DFT results

Calculations on Sr₂SnO₄ (#64) (P = 10 GPa) with r²SCAN+D3(BJ) yield a volume of 13.8 Å³ per atom.
With PBEsol, we obtain for ordered Mg₀.₂₅Cd₀.₇₅S (#215) a volume of 24.2 Å³ per atom.
With r2SCAN, we obtain for double perovskite Sr₂AlTaO₆ (#225) (P = 4 GPa) a volume of 11.6 Å³ per atom.
Calculations on HfGeSi₂O₈ (#71) with MS2 yield a volume of 9.3 Å³ per atom.
Calculations on Ta₅Rh (#12) with HSE06 yield a volume of 17.2 Å³ per atom.
With PBEsol, we obtain for Mg2SSe (R-3m) a volume of 18.8 Å³ per atom.
With r2SCAN, we obtain for NbV₃Ni₈ (#71) a volume of 11.7 Å³ per atom.
With rVV10, we obtain for VS₂ (#186) a volume of 17.8 Å³ per atom.
Calculations on SrLa₂AlO (#123) with PBEsol yield a volume of 25.0 Å³ per atom.
With CAM-B3LYP+SOC, we obtain for SbGa₃Se₄Te₂ (#8) a volume of 31.9 Å³ per atom.
With BEEF-vdW, we obtain for Ag₂Cu₃Al₂ (#12) a volume of 14.8 Å³ per atom.
With HSE06, we obtain for Cs₂CuInCl₆ (#225) a volume of 27.5 Å³ per atom.
Calculations on ordered MgSiP₀.₅Sb₁.₅ (#5) with LDA yield a volume of 26.7 Å³ per atom.
With r2SCAN, we obtain for BaSr₅SSe₃Te₂ (#8) a volume of 33.5 Å³ per atom.
Calculations on V₂CrFe (#225) with HISS yield a volume of 11.5 Å³ per atom.
With rVV10, we obtain for DySBr (#59) a volume of 29.2 Å³ per atom.
Calculations on Si₆C₃SnGe₂ (#42) with PBEsol yield a volume of 17.0 Å³ per atom.
As measured, unstrained Ir (Fm-3m) has a volume of 14.15 Å³/atom (diffraction). With GFN1-xTB (tight binding), we obtain for fcc Ir (-0.75% [111] uniaxial strain) a volume of 15.2 Å³ per atom.
As measured, FeGa3 (P42/mnm) has a volume of 16.12 Å³/atom (diffraction). Calculations on FeGa3 (P42/mnm) with r2SCAN yield a volume of 15.5 Å³ per atom.
Calculations on HfZn5 (Cmmm) with PET-MAD-S 1.6 (machine-learned potential) yield a volume of 15.4 Å³ per atom.
Calculations on ordered In₀.₅Ga₀.₅N (#166) with GFN1-xTB (tight binding) yield a volume of 12.6 Å³ per atom.
With PBEsol, we obtain for BaCdAg₂Zn (#22) (remark: doubtful: it relaxed to a cell whose proportions differ from the given one's by over 8%) a volume of 24.1 Å³ per atom.
Calculations on TaCu₂ (#139) with r2SCAN yield a volume of 13.7 Å³ per atom.
With PBEsol, we obtain for Sr₃Ga₂O₆ (#139) a volume of 13.5 Å³ per atom.